DFT results

Formula & Symmetry & Case & experiment & Functional & Remark & Result \\
\hline
Pb$_{4}$SSe$_{3}$ & I4/mmm & +0.75% uniaxial deformation along [001] & - & DFT (PBEsol) & - & lattice parameter a 6.052 Å; unit cell dimension c 24.41 Å; volumetric mass density 8.155 g/cm^3; mean distance to the closest neighbouring atom 3.009 Å; minimum first-shell distance around Se 3.026 Å; longest Se–neighbour distance in the first coordination sphere 3.145 Å \\
IrPd$_{3}$Si$_{4}$ & Pm & -1.5% uniaxial deformation along [001] & - & DFT (PBE) & - & lattice parameter a 5.594 Å; unit-cell edge length b 3.506 Å; unit cell dimension c 6.057 Å; volumetric mass density 8.721 g/cm^3; mean distance to the closest neighbouring atom 2.428 Å; minimum first-shell distance around Pd 2.423 Å \\
HfZrO4 & I41/a & +1% uniaxial strain along [001] & - & DFT (PBE) & - & lattice parameter a 5.095 Å; unit cell dimension c 10.62 Å; volumetric mass density 8.046 g/cm^3; mean distance to the closest neighbouring atom 2.061 Å; minimum first-shell distance around O 2.057 Å; longest O–neighbour distance in the first coordination sphere 2.079 Å \\
In3Ga & Cmmm & -4.5% biaxial strain in the (100) plane & - & r2SCAN meta-GGA & doubtful & strain energy E$_{s}$ 14.85 meV per atom \\
β-Fe$_{2}$PO$_{5}$ & - & +1.6% uniaxial deformation along [001] & - & DFT (PBEsol) & - & calculated electronic band gap 0.00 eV \\
NbTi$_{2}$Mo$_{3}$N$_{6}$ & P3m1 & - & - & DFT (PBE) & - & average volume per atom 10.1 Å^3/atom \\
zirconium silicate & Cmmm & in the unit cell of ZrGeO$_{4}$ & - & DFT (PBE) & - & electron band mass 0.45 m₀ \\
HfSnS$_{4}$ & - & sheet & - & DFT (PBE) & - & ionization potential (IP) 6.61 eV \\
TaRhCo$_{2}$ & P4/mmm & (100)-plane biaxial strain: +0.75% & - & DFT (PBE) & without LO-TO splitting & highest phonon wavenumber at q = 0 (without LO–TO splitting) 241 cm⁻¹ \\
Li$_{5}$TiNAs$_{2}$ & P4/mmm & - & - & r2SCAN meta-GGA & - & incompressibility 66 GPa \\
TaSbSe5 & I4mm & - & - & LAK & doubtful: it includes the strain energy of another functional's geometry & formation energy from the elements 0.11 eV atom⁻¹ \\
BaNiS$_{2}$ & P4/nmm & - & volume = 21.82 Å³/atom (diffraction) & PET-MAD-S 1.6 (machine-learned potential) & - & average volume per atom 21.6 Å^3/atom \\